C54-titanium disilicide, +1.5% uniaxial strain parallel to [010] by PET-OMat-S (machine-learned potential) -> volume 14.3 Å³ per atom; vs expt.: unstrained TiSi2 (Fddd): volume = 14.14 Å³/atom (diffraction)
Cs2AgPCl6 (Fm-3m, cubic) by MACE-MPA-0 (machine-learned potential) -> volume 28.9 Å³ per atom
NaLi2Sb (Fm-3m, cubic) by DFT-LDA -> volume 18.4 Å³ per atom
GaAlBAs3 (P3m1, trigonal), biaxially strained by +2% in the (11-20) plane by PET-OMat-S (machine-learned potential) -> volume 21.0 Å³ per atom
Ti2AlC MAX phase, biaxially strained by +2% in the (0001) plane by r2SCAN meta-GGA -> volume 14.3 Å³ per atom
hexagonal tungsten carbide, +2.4% uniaxial strain parallel to [0001] by DFT (PBEsol) -> volume 10.4 Å³ per atom; vs expt.: unstrained WC (P-6m2): volume = 10.32 Å³/atom (diffraction)
WC-type molybdenum mononitride by DFT (PBE) -> volume 10.2 Å³ per atom; vs expt.: MoN (P63mc): volume = 10.01 Å³/atom (diffraction)
L12 Ag3Au (Pm-3m, cubic) by MACE-MPA-0 (machine-learned potential) -> volume 18.0 Å³ per atom
rocksalt calcium oxide, -0.8% uniaxial strain parallel to [111] by PET-MAD-S 1.6+D3(BJ) (machine-learned potential) -> volume 13.6 Å³ per atom; vs expt.: unstrained CaO (Fm-3m): volume = 13.91 Å³/atom (diffraction)
TiHfC2 (P4/mmm, tetragonal) by DFT (PBEsol) -> volume 11.1 Å³ per atom
Ta2Nb3 (R-3m) by PET-OMat-S (machine-learned potential) -> volume 18.3 Å³ per atom
BeCdSSe (P3m1), -2.25% biaxial strain in the (0001) plane by MACE-MPA-0 (machine-learned potential) -> volume 20.8 Å³ per atom
niobium (Nb) (Im-3m, cubic), pressure: 5 GPa by DFT (PBEsol) -> volume 17.0 Å³ per atom; vs expt.: Nb (Im-3m) at ambient pressure: volume = 17.98 Å³/atom (diffraction)
Mo (Im-3m) by MEAM (force field) -> volume 15.6 Å³ per atom; vs expt.: volume = 15.58 Å³/atom (diffraction)
AuCu3-type Pd3Lu by PET-OMAD-S (machine-learned potential) -> volume 16.3 Å³ per atom; vs expt.: volume = 16.35 Å³/atom (diffraction)
rocksalt tantalum carbide (Fm-3m, cubic), pressure: 2.5 GPa by PET-OMAD-S (machine-learned potential) -> volume 10.9 Å³ per atom; vs expt.: TaC (Fm-3m) at ambient pressure: volume = 11.04 Å³/atom (diffraction)
wurtzite boron phosphide (P63mc, hexagonal), pressure: 2 GPa by PBE+D3(BJ) -> volume 11.3 Å³ per atom; vs expt.: BP (F-43m) at ambient pressure: volume = 11.77 Å³/atom (diffraction)
LuPd2Sb (Fm-3m, cubic) by PET-OMAD-S (machine-learned potential) -> volume 18.4 Å³ per atom
Pb2TeS (P4/mmm) by DFT (PBE) -> volume 31.6 Å³ per atom
NiSi3P4 (I-42m, tetragonal) by PET-MAD-S 1.6+D3(BJ) (machine-learned potential) -> volume 17.0 Å³ per atom; vs expt.: volume = 17.22 Å³/atom (diffraction)
L12 TiZn3 (Pm-3m, cubic) by DFT (PBE) -> volume 15.1 Å³ per atom; vs expt.: volume = 15.20 Å³/atom (diffraction)
hexagonal vanadium diboride, pressure: 5 GPa by PET-OMAD-S (machine-learned potential) -> volume 7.5 Å³ per atom; vs expt.: VB2 (P6/mmm) at ambient pressure: volume = 7.93 Å³/atom (295 K, diffraction)
calcium cyanamide (CaCN2) (R-3m, rhombohedral) by AM05 -> volume 14.5 Å³ per atom; vs expt.: volume = 14.54 Å³/atom (diffraction)
zincblende indium phosphide, pressure: 4 GPa by GFN1-xTB (tight binding) -> volume 25.3 Å³ per atom; vs expt.: InP (F-43m) at ambient pressure: volume = 25.03 Å³/atom (diffraction)